Simulation summary

## Co3Pd (P63/mmc)
r²SCAN results
shear modulus μ: 79 GPa
modulus of elasticity: 210 GPa

## Zr2MoO6 (P-1)
r2SCAN+U results
shear modulus μ: 107 GPa
modulus of elasticity: 279 GPa

## SrZnC2O6 (R-3)
r²SCAN results
shear modulus μ: 32 GPa
modulus of elasticity: 88 GPa

## ZrGe (Pnma)
r²SCAN results
shear modulus μ: 76 GPa
modulus of elasticity: 191 GPa

## Zr5H8 (zirconium hydride) (I4/m)
r²SCAN results
shear modulus μ: 38 GPa
modulus of elasticity: 103 GPa

## 2H-PbI2
r2SCAN+rVV10 results
shear modulus μ: 7 GPa
modulus of elasticity: 18 GPa
expt.: shear modulus 6.59 GPa (CdI2 type, 298 K, Hill average from single-crystal constants, Brillouin scattering)

## bismuthinite (Bi2S3) (Pnma)
r2SCAN+rVV10 results
shear modulus μ: 19 GPa
modulus of elasticity: 49 GPa
expt.: Young's modulus 41.5 GPa

## intermetallic Ta2Mn3Ru (P63/mmc)
r²SCAN results
shear modulus μ: 111 GPa
modulus of elasticity: 275 GPa